Calculated properties

BiIn₂Br in No. 44
functional: GGA-PBEsol
a-axis lattice constant: 4.030 angstrom
lattice constant b: 4.476 angstrom
c lattice constant: 13.33 angstrom
crystallographic density Dx: 7.162 g/cm^3
mean nearest-neighbour (NN) spacing: 2.948 angstrom
d_min(Br–first shell): 3.011 angstrom

PdCoSbAs in No. 25, (001) in-plane biaxial strain of -2.4%
functional: r²SCAN
a-axis lattice constant: 3.681 angstrom
lattice constant b: 5.237 angstrom
c lattice constant: 6.916 angstrom
crystallographic density Dx: 9.020 g/cm^3
mean nearest-neighbour (NN) spacing: 2.471 angstrom
d_min(Pd–first shell): 2.571 angstrom

AuInO in No. 111
functional: GGA-PBEsol
remark: doubtful
a-axis lattice constant: 5.008 angstrom
c lattice constant: 9.402 angstrom
mean nearest-neighbour (NN) spacing: 2.089 angstrom
d_min(O–first shell): 2.010 angstrom

cubic AlCs₃F₆ in No. 225, uniaxial strain ε = +1% along [111]
functional: GGA-PBEsol
a-axis lattice constant: 9.222 angstrom
crystallographic density Dx: 4.571 g/cm^3
mean nearest-neighbour (NN) spacing: 2.212 angstrom
d_min(Cs–first shell): 2.784 angstrom
maximum distance from Cs to its first-shell neighbors: 3.355 angstrom
average strain perpendicular to the loading direction: -0.453 %
measured: unstrained AlCs3F6 (Fm-3m): a = 9.323 Å (diffraction)

Pd₂Pt₂GeSi₃ in No. 6
functional: GGA-PBEsol
a-axis lattice constant: 5.612 angstrom
lattice constant b: 3.561 angstrom
c lattice constant: 6.028 angstrom
crystallographic density Dx: 10.47 g/cm^3
mean nearest-neighbour (NN) spacing: 2.438 angstrom
β angle of the conventional unit cell: 90.03 °

CdK₂F₂I₂ in No. 123
functional: r2SCAN+D3(BJ)
a-axis lattice constant: 4.640 angstrom
c lattice constant: 9.768 angstrom
crystallographic density Dx: 3.809 g/cm^3
mean nearest-neighbour (NN) spacing: 2.644 angstrom

BaPb3 in R-3m
functional: r²SCAN
a-axis lattice constant: 7.393 angstrom
c lattice constant: 26.10 angstrom
crystallographic density Dx: 9.180 g/cm^3
mean nearest-neighbour (NN) spacing: 3.381 angstrom
d_min(Ba–first shell): 3.697 angstrom
maximum distance from Ba to its first-shell neighbors: 3.758 angstrom
measured: a = 7.287, c = 25.77 Å (hR9), density 9.62 g/cm³ (Mg3In type, single crystal, X-ray density, single-crystal X-ray diffraction)

TaMoAs₃ in No. 12, uniaxial strain ε = +1% along [100]
functional: GGA-PBE
a-axis lattice constant: 13.63 angstrom
lattice constant b: 3.322 angstrom
c lattice constant: 9.819 angstrom
crystallographic density Dx: 9.057 g/cm^3
mean nearest-neighbour (NN) spacing: 2.563 angstrom
d_min(Mo–first shell): 2.539 angstrom

SiSn in No. 160, (0001) in-plane biaxial strain of -0.5%
functional: GGA-PBEsol
a-axis lattice constant: 4.192 angstrom
c lattice constant: 42.00 angstrom
crystallographic density Dx: 4.576 g/cm^3
mean nearest-neighbour (NN) spacing: 2.519 angstrom
d_min(Sn–first shell): 2.578 angstrom
maximum distance from Sn to its first-shell neighbors: 2.804 angstrom

PbHgSe2 in R-3m
functional: r²SCAN
a-axis lattice constant: 4.239 angstrom
c lattice constant: 20.41 angstrom
crystallographic density Dx: 8.874 g/cm^3
mean nearest-neighbour (NN) spacing: 2.945 angstrom

TaNbCN in P3m1, +1% biaxial strain in the (0001) plane
functional: GGA-PBE
a-axis lattice constant: 3.065 angstrom
c lattice constant: 5.468 angstrom
crystallographic density Dx: 11.19 g/cm^3
mean nearest-neighbour (NN) spacing: 2.225 angstrom
d_min(C–first shell): 2.214 angstrom
maximum distance from C to its first-shell neighbors: 2.220 angstrom

CdPbTe₂ in No. 187
functional: PBE+D3(BJ)
a-axis lattice constant: 4.524 angstrom
c lattice constant: 17.48 angstrom
crystallographic density Dx: 6.162 g/cm^3
mean nearest-neighbour (NN) spacing: 2.887 angstrom

Co2Ni2ZnSn11 in P2/m
functional: GGA-PBE
a-axis lattice constant: 6.605 angstrom
lattice constant b: 7.809 angstrom
c lattice constant: 6.918 angstrom
β angle of the conventional unit cell: 91.80 °

Si₂CGe in No. 187
functional: rev-vdW-DF2
a-axis lattice constant: 3.622 angstrom
c lattice constant: 7.217 angstrom
crystallographic density Dx: 2.851 g/cm^3
mean nearest-neighbour (NN) spacing: 2.091 angstrom

VMg₂P₂O₉ in No. 108
functional: PBE+U
a-axis lattice constant: 9.021 angstrom
c lattice constant: 9.182 angstrom

RbScO2 in P63/mmc, -3% biaxial strain in the (0001) plane
functional: GGA-PBE
a-axis lattice constant: 3.187 angstrom
c lattice constant: 13.01 angstrom
crystallographic density Dx: 4.714 g/cm^3
mean nearest-neighbour (NN) spacing: 2.318 angstrom
d_min(O–first shell): 2.149 angstrom
maximum distance from O to its first-shell neighbors: 2.149 angstrom
measured: unstrained RbScO2 (β, P63/mmc): a = 3.25, c = 12.79 Å (X-ray diffraction)

Sn₂GeSiO₈ in No. 65, uniaxial strain ε = +2.4% along [001]
functional: GGA-PBEsol
a-axis lattice constant: 6.295 angstrom
lattice constant b: 6.458 angstrom
c lattice constant: 6.167 angstrom
crystallographic density Dx: 6.175 g/cm^3
mean nearest-neighbour (NN) spacing: 1.868 angstrom
d_min(Ge–first shell): 1.843 angstrom

Zn₂AsBr in No. 156
functional: DFT-LDA
a-axis lattice constant: 4.054 angstrom
c lattice constant: 6.663 angstrom
crystallographic density Dx: 5.001 g/cm^3
mean nearest-neighbour (NN) spacing: 2.408 angstrom
d_min(Br–first shell): 2.629 angstrom
maximum distance from Br to its first-shell neighbors: 2.933 angstrom

ScPb2TaO6 in Amm2, +0.5% uniaxial strain along [001]
functional: GGA-PBEsol
a-axis lattice constant: 8.076 angstrom
lattice constant b: 5.757 angstrom
c lattice constant: 5.868 angstrom
crystallographic density Dx: 8.963 g/cm^3
mean nearest-neighbour (NN) spacing: 2.040 angstrom
d_min(Ta–first shell): 1.890 angstrom

cinnabar HgTe
functional: GGA-PBE
remark: doubtful
a-axis lattice constant: 4.740 angstrom

MnFeNi2 in P4/mmm, -3% biaxial strain in the (001) plane
functional: GGA-PBEsol
a-axis lattice constant: 3.397 angstrom
c lattice constant: 3.639 angstrom
crystallographic density Dx: 9.024 g/cm^3
mean nearest-neighbour (NN) spacing: 2.402 angstrom
d_min(Mn–first shell): 2.402 angstrom
maximum distance from Mn to its first-shell neighbors: 2.489 angstrom

GaSb in I-4m2, -2.25% uniaxial strain along [110]
functional: GGA-PBEsol
a-axis lattice constant: 5.406 angstrom
c lattice constant: 3.091 angstrom
crystallographic density Dx: 7.044 g/cm^3
mean nearest-neighbour (NN) spacing: 2.811 angstrom
d_min(Sb–first shell): 2.811 angstrom
maximum distance from Sb to its first-shell neighbors: 3.091 angstrom
measured: unstrained GaSb (F-43m): density 5.6137 g/cm³ (single crystal, 298 K)

Al₂InSc₂N₅ in No. 12, (010) in-plane biaxial strain of +0.5%
functional: GGA-PBEsol
a-axis lattice constant: 10.16 angstrom
lattice constant b: 3.094 angstrom
c lattice constant: 7.643 angstrom
crystallographic density Dx: 5.218 g/cm^3
mean nearest-neighbour (NN) spacing: 2.107 angstrom
d_min(Sc–first shell): 2.128 angstrom

Ruddlesden-Popper SnBa₂O₄ in No. 139, (110) in-plane biaxial strain of +1.5%
functional: GGA-PBEsol
a-axis lattice constant: 4.163 angstrom
c lattice constant: 13.36 angstrom
crystallographic density Dx: 6.564 g/cm^3
mean nearest-neighbour (NN) spacing: 2.244 angstrom
d_min(Sn–first shell): 2.081 angstrom
maximum distance from Sn to its first-shell neighbors: 2.086 angstrom
measured: SnBa2O4 (I4/mmm): density 6.4 g/cm³ (nanostructure, experimental, nanocrystalline powder, hydrostatic in toluene); unstrained SnBa2O4 (K2MgF4 type, I4/mmm): a = 4.14, c = 13.295 Å

WMnO₄ in No. 13, opposite spins on successive (001) layers
functional: GGA-PBEsol
a-axis lattice constant: 4.715 angstrom
lattice constant b: 5.694 angstrom
c lattice constant: 4.978 angstrom
crystallographic density Dx: 7.524 g/cm^3
mean nearest-neighbour (NN) spacing: 1.899 angstrom
measured: WMnO4 (P2/c): a = 4.824, b = 5.75, c = 4.99 Å (on the paper's own axes), density 7.2 g/cm³

ZnPtSi in No. 189, pressure: 3 GPa
functional: GGA-PBEsol
a-axis lattice constant: 7.502 angstrom
c lattice constant: 2.666 angstrom
crystallographic density Dx: 11.06 g/cm^3
mean nearest-neighbour (NN) spacing: 2.519 angstrom
mean bond length between the Zn site and its 4 nearest neighbours: 2.510 angstrom

MoWSe₃Te, 2D slab
functional: GGA-PBEsol
a-axis lattice constant: 3.322 angstrom
lattice constant b: 5.747 angstrom
mean nearest-neighbour (NN) spacing: 2.549 angstrom
separation of the outermost nuclei along the surface normal: 3.544 angstrom

InGa2AlO6 in R3, R3 order with 100% unlike pairs
functional: GGA-PBEsol
a-axis lattice constant: 5.079 angstrom
c lattice constant: 13.64 angstrom
crystallographic density Dx: 6.169 g/cm^3
mean nearest-neighbour (NN) spacing: 1.937 angstrom

CuCoTe₄ in No. 14, (001) in-plane biaxial strain of +3%
functional: GGA-PBEsol
a-axis lattice constant: 6.600 angstrom
lattice constant b: 6.514 angstrom
c lattice constant: 6.220 angstrom
crystallographic density Dx: 7.866 g/cm^3
mean nearest-neighbour (NN) spacing: 2.571 angstrom
d_min(Cu–first shell): 2.617 angstrom

In₁₂CuAg₂Au in No. 25, (100) in-plane biaxial strain of +1.6%
functional: r²SCAN
a-axis lattice constant: 4.613 angstrom
lattice constant b: 6.069 angstrom
c lattice constant: 14.22 angstrom
crystallographic density Dx: 7.732 g/cm^3
mean nearest-neighbour (NN) spacing: 2.791 angstrom
d_min(Au–first shell): 2.798 angstrom

Sr2ZrRuO6 in I4/m, +1.5% biaxial strain in the (001) plane
functional: r²SCAN
a-axis lattice constant: 5.752 angstrom
c lattice constant: 8.052 angstrom
crystallographic density Dx: 5.779 g/cm^3
mean nearest-neighbour (NN) spacing: 2.135 angstrom
d_min(Ru–first shell): 1.970 angstrom
maximum distance from Ru to its first-shell neighbors: 2.006 angstrom

BaSrMn2O6 in P-6m2, spins ferromagnetic
functional: r²SCAN
a-axis lattice constant: 5.588 angstrom
c lattice constant: 4.860 angstrom
crystallographic density Dx: 5.443 g/cm^3
mean nearest-neighbour (NN) spacing: 2.081 angstrom